First-principles data

crystal & space group & system & theory & remark & result & experiment \\
\hline
ordered Sn$_{0.625}$Ge$_{0.375}$O & Imm2 & - & r2SCAN & - & reciprocal of the direction-averaged inverse hole effective mass 1.652 m0 & - \\
Nb$_{3}$N$_{2}$ & R$\bar{3}$m & +2% biaxial strain in the (0001) plane & PET-MAD-S 1.6 (machine-learned potential) & - & volume 12.8 A^3/atom & - \\
VW$_{3}$Ge$_{2}$Si$_{6}$ & Cm & -2% biaxial strain in the (100) plane & PBEsol & - & d$_{max}$ from Ge to its first coordination shell 2.657 Å; strain component in the direction normal to (100) 0.890 % & - \\
CuPSe$_{2}$ & R3m & - & PBEsol & doubtful & electronic density of states near the Fermi level (within about 0.2 eV) 0.103 states/eV per atom & - \\
CsCl-type TiRu & - & -2.4% biaxial strain in the (001) plane & PET-OMAD-S (machine-learned potential) & - & volume 13.6 A^3/atom & unstrained TiRu (Pm-3m): volume 14.47 Å³/atom (diffraction) \\
PdCuIr$_{4}$ & P4/mmm & - & MACE-MPA-0 (machine-learned potential) & - & formation energy 0.75 eV/atom & - \\
ordered Mg$_{0.5}$Cd$_{0.5}$CuO$_{2}$ & Pm & - & MACE-MPA-0 (machine-learned potential) & - & bulk modulus 106 GPa & - \\
Ge2Si2C & R3m & -3% biaxial strain in the (0001) plane & PBE+D3(BJ) & - & electronic density of states near the Fermi level (within about 0.2 eV) 0.218 states/eV per atom & - \\